wolframite nickel(II) tungstate, +3% isotropic strain within the (100) plane by DFT-HSE06 (remark: not the ground state) => cell length a 4.488 Å, b 5.842 Å, cell length c 5.049 Å, density ρ 7.689 g cm⁻³, average nearest-neighbor distance ⟨d$_{NN}$⟩ 1.878 Å, minimum first-shell distance around W 1.792 Å [lab value: NiWO4 (P2/c): a = 4.6, b = 5.666, c = 4.912 Å (powder X-ray diffraction, on the paper's own axes)]
As3 Ga2 In2 Sb1 (R3m) by DFT-r2SCAN => cell length a 4.250 Å, cell length c 41.70 Å, density ρ 5.465 g cm⁻³, average nearest-neighbor distance ⟨d$_{NN}$⟩ 2.564 Å
H2 Li1 N1 (P-42$_{1}$m) by r²SCAN+D3(BJ) => cell length a 3.566 Å, density ρ 1.318 g cm⁻³, average nearest-neighbor distance ⟨d$_{NN}$⟩ 1.283 Å [lab value: H2 Li1 N1 (I-4): density 1.18 g/cm³ (298 K)]
Ag1 Al1 Hf1 Pd1 (F-43m), under 10 GPa by DFT-r2SCAN => cell length a 6.342 Å, density ρ 10.93 g cm⁻³, average nearest-neighbor distance ⟨d$_{NN}$⟩ 2.746 Å, minimum first-shell distance around Hf 2.746 Å, d$_{max}$ from Hf to its first coordination shell 2.746 Å, volume strain ε$_{V}$ -5.646 %
K1 Li1 S2 Sn1 (C2/m), under 1 GPa by DFT-HSE06 => cell length a 15.18 Å, b 3.947 Å, cell length c 8.717 Å, density ρ 2.967 g cm⁻³, average nearest-neighbor distance ⟨d$_{NN}$⟩ 2.544 Å, minimum first-shell distance around K 3.122 Å
Al3 As4 In2 P1 (I-4m2), under 8 GPa by DFT-r2SCAN => cell length a 3.981 Å, cell length c 28.10 Å, density ρ 4.783 g cm⁻³, average nearest-neighbor distance ⟨d$_{NN}$⟩ 2.405 Å, minimum first-shell distance around In 2.536 Å, d$_{max}$ from In to its first coordination shell 2.538 Å
Ba5 S6 Sn1 (C2/m) by DFT-HSE06 => cell length a 7.743 Å, b 13.41 Å, cell length c 7.736 Å, density ρ 4.376 g cm⁻³, average nearest-neighbor distance ⟨d$_{NN}$⟩ 3.105 Å, conventional unit cell angle β 109.5 degrees
Ni2 Pd1 Pt1 (Cmmm) by DFT-r2SCAN => cell length a 5.408 Å, b 7.160 Å, cell length c 2.695 Å, density ρ 13.33 g cm⁻³, average nearest-neighbor distance ⟨d$_{NN}$⟩ 2.617 Å, mean bond length at the Ni site for 12-fold coordination 2.645 Å
Cu1 H6 Ir1 K2 (P-3m1) by DFT-HSE06 => cell length a 5.733 Å, cell length c 4.993 Å, density ρ 3.972 g cm⁻³, average nearest-neighbor distance ⟨d$_{NN}$⟩ 1.955 Å
Cu1 Ir2 Rh2 (Cm), under 10 GPa by DFT-r2SCAN => cell length a 8.365 Å, b 3.744 Å, cell length c 5.918 Å, density ρ 16.55 g cm⁻³, average nearest-neighbor distance ⟨d$_{NN}$⟩ 2.628 Å, minimum first-shell distance around Cu 2.625 Å
Ga5 In3 S3 Se5 (P3m1) by r²SCAN+D3(BJ) => cell length a 3.791 Å, cell length c 32.36 Å, density ρ 4.881 g cm⁻³, average nearest-neighbor distance ⟨d$_{NN}$⟩ 2.476 Å, minimum first-shell distance around Ga 2.392 Å, d$_{max}$ from Ga to its first coordination shell 2.608 Å
tungsten diarsenide (WAs$_{2}$) (C2/m), +2% uniaxial deformation along [010] by DFT-r2SCAN => cell length a 9.048 Å, b 3.416 Å, cell length c 7.672 Å, density ρ 10.74 g cm⁻³, average nearest-neighbor distance ⟨d$_{NN}$⟩ 2.547 Å, minimum first-shell distance around W 2.580 Å [lab value: WAs2 (C2/m): a = 9.079, b = 3.318, c = 7.692 Å (on the paper's own axes)]